DFT results

When KZnLaH6 (P3m1) is calculated with MACE-MPA-0 (machine-learned potential), the bulk modulus K is 47 GPa.

When InGaAlN₃ (No. 156) is calculated with DFT (LDA), the formation energy per atom is -0.83 eV per atom.

When AlB7N8 (Fmm2) is calculated with r²SCAN+D3(BJ) (remark: doubtful), the hole effective mass (harmonic mean over directions) is 1.309 m_e.

We ran DFT (PBEsol) on Ga₃PAsSb (No. 44) and found that its Voigt–Reuss–Hill shear modulus is 40.19 GPa, its isotropic Young's modulus in the Voigt–Reuss–Hill (VRH) scheme is 100.4 GPa, its Poisson's ratio (Voigt–Reuss–Hill average) is 0.249, its Vickers hardness (empirical model) is 6.068 GPa and its longitudinal wave velocity of the polycrystalline aggregate is 4.843 km s⁻¹.

We ran DFT (r2SCAN) on a 2D slab of SnCuO₂ and found that its DOS at the Fermi level is 0.210 states/eV per atom.

When ordered Cd₀.₅Zn₀.₅O (No. 8) (P1 order with 54% unlike pairs) is calculated with DFT (r2SCAN), the computed VBM–CBM gap is 0.47 eV.

We ran DFT (PBE) on Ga₂NAs (No. 160) (+0.75% uniaxial strain along [1-100]) and found that its density of states within about 0.2 eV of the Fermi energy is 0.137 states/eV per atom, its strain energy is 0.350 meV/atom and its σ (uniaxial, tension positive) is 0.753 GPa.

We ran LAK on TaVN₂ (No. 25) and found that its formation energy per atom is -1.21 eV per atom.

When YNbSe2Te2 (P-6m2) is calculated with DFT (LDA), the density of states within about 0.2 eV of the Fermi energy is 0.972 states/eV per atom.

When 15R-silicon carbide (No. 160) (+1.5% biaxial strain in the (0001) plane) is calculated with DFT (PBEsol), the cell parameter a is 3.128 Å, the unit-cell edge length c is 37.67 Å, the density is 3.128 g/cm³, the average nearest-neighbor distance ⟨d_NN⟩ is 1.895 Å, the shortest Si–neighbor distance in the first coordination shell is 1.892 Å and the distance from Si to its farthest first-shell neighbor is 1.910 Å. As measured, unstrained SiC (15-layer polytype, R3m) has a = 3.08, c = 37.7 Å. As measured, unstrained SiC (15R, R3m) has a density of 3.21 g/cm³.

We ran DFT (PBEsol) on TiSi₂O₆ (No. 5) (+0.8% uniaxial strain along [010]) and found that its hole effective mass (harmonic mean over directions) is 2.696 m_e.

We ran PET-OMAD-S (machine-learned potential) on VHfTaC3 (P-3m1) (P-3m1 order with 17% unlike pairs) and found that its atomic volume is 10.6 Å^3/atom.

When Cd₃Se₂Te (No. 36) is calculated with DFT (PBEsol), the cell parameter a is 13.19 Å, the b-axis lattice constant is 7.605 Å, the unit-cell edge length c is 7.184 Å, the density is 5.742 g/cm³, the average nearest-neighbor distance ⟨d_NN⟩ is 2.665 Å and the shortest Te–neighbor distance in the first coordination shell is 2.801 Å.

When bulk Janus 3R-MoSSe (-1% biaxial strain in the (0001) plane) is calculated with PBE+D3(BJ), the hole effective mass (harmonic mean over directions) is 0.842 m_e, the strain energy is 3.095 meV/atom and the mean biaxial stress (tension positive) is -2.572 GPa.

When calcium metaniobate (No. 225) is calculated with SevenNet-0 (machine-learned potential), the lowest optical-branch frequency at the BZ center (negative for an imaginary mode) is -179.5 cm-1.

When TiW₂N₃ (No. 139) is calculated with DFT (PBE), the atomic volume is 10.3 Å^3/atom.